GdSbTe3 (space group #160) was studied in r²SCAN, where its average volume per atom equals 34.9 Å^3/atom.
TlCr(SO4)2 (space group #12) was studied in r2SCAN+U, where its average volume per atom equals 14.2 Å^3/atom.
chalcopyrite AgGaS2 (space group I-42d) was studied in HSEsol, where its average volume per atom equals 20.9 Å^3/atom. In experiments on AgGaS2 (I-42d), the volume is 21.30 Å³/atom (diffraction).
Ba2NbVO6 (space group #139) was studied in r²SCAN, where its average volume per atom equals 13.2 Å^3/atom.
K2Ga4O7 (space group #162) was studied in PBE0, where its average volume per atom equals 11.9 Å^3/atom.
Within r²SCAN, Sc2Mg2Ag (space group #139) is found to have an average volume per atom of 22.0 Å^3/atom.
Sr12Al14O33 (space group P1) was studied in PBE0, where its average volume per atom equals 15.9 Å^3/atom.
CuAsTe (space group #62) was studied in r2SCAN+rVV10, where its average volume per atom equals 24.3 Å^3/atom.
CaBeGe (space group #187) was studied in r²SCAN, where its average volume per atom equals 19.5 Å^3/atom.
Within r²SCAN, IrZn (space group #187) is found to have an average volume per atom of 13.8 Å^3/atom.
Within r2SCAN+rVV10, ordered In0.5Al0.5Sb (space group #115) is found to have an average volume per atom of 31.8 Å^3/atom.
Within r²SCAN, ZrGeO4 (space group #88) is found to have an average volume per atom of 10.5 Å^3/atom. When ZrGeO4 (I41/a) is measured, the volume is 10.41 Å³/atom (diffraction).
ScFeGe2 (space group #55) was studied in r²SCAN, where its average volume per atom equals 15.7 Å^3/atom.
Within r²SCAN, KGd2CuS4 (space group #63) is found to have an average volume per atom of 23.3 Å^3/atom.
CaNiGe2 (space group #63) was studied in r²SCAN, where its average volume per atom equals 18.2 Å^3/atom.
Within rev-vdW-DF2, tetradymite-type Bi2Te2Se is found to have an average volume per atom of 32.9 Å^3/atom.